1. Ti₄C₂AsSe (P6̄m2, hexagonal): AM05 calculated VBM–CBM gap 0.00 eV
2. Ag3Cd2BiO6 (C2/m), -2% biaxial strain in the (010) plane: LAK (remark: doubtful: the gap is so narrow that the bands may be crossed or inverted) calculated minimum direct band gap 0.194 eV
3. TiNb₂Mn (Immm, orthorhombic): DFT (PBEsol) lowest zone-center optical phonon frequency (negative if imaginary) 172.9 cm-1
4. Ga₃Al₅As₄P₄ (R3m, rhombohedral): r2SCAN meta-GGA cell volume per atom 21.6 Å^3/atom
5. AuGaTe₂ (I4̄2d, tetragonal): optB88-vdW ΔE_f -0.16 eV/atom
6. BiNbO4 (C2/c), -2% biaxial strain in the (001) plane: DFT (PBEsol) cell volume per atom 12.7 Å^3/atom [experiment: unstrained BiNbO4 (P-1): volume = 13.55 Å³/atom (diffraction)]
7. Mg2Mo3O8 (P63mc): HSE06 hybrid DFT (remark: doubtful: the cells may differ in a second way, such as a distortion that only some of them made, so their differences needn't come from the stated change) calculated minimum direct band gap 1.945 eV
8. MgS₂ (Pa3̄, cubic): HSE06 hybrid DFT calculated VBM–CBM gap 3.58 eV
9. L21 TaNi₂Ga: DFT (PBEsol) cell volume per atom 12.9 Å^3/atom [experiment: volume = 13.05 Å³/atom (diffraction)]
10. CdPbC4N4S4 (C2): DFT (PBEsol) ε_s 9.4
11. Y₂CoGa₃ (Cm, monoclinic): DFT (PBEsol) B_0 92 GPa
12. ScBi₃As₄O₁₆ (P2, monoclinic): r2SCAN meta-GGA mean high-frequency relative permittivity 4.687, direction-averaged n(0) 2.165
13. Rb₂TeCl₄I₂ (I4/m, tetragonal): LAK (remark: doubtful: it includes the strain energy of another functional's geometry) ΔE_f -1.37 eV/atom
14. Rb₂CdGeSe₄ (I4̄2m, tetragonal), lattice fixed to that of K₂CdGeSe₄: B1WC calculated minimum direct band gap 2.997 eV
15. NaScTe₂ (P3̄m1, trigonal): DFT (PBEsol) B_0 35 GPa
16. ZrIrGe (P-62m): MACE-MPA-0 (machine-learned potential) (remark: without LO-TO splitting) highest Γ-point phonon frequency 229 cm-1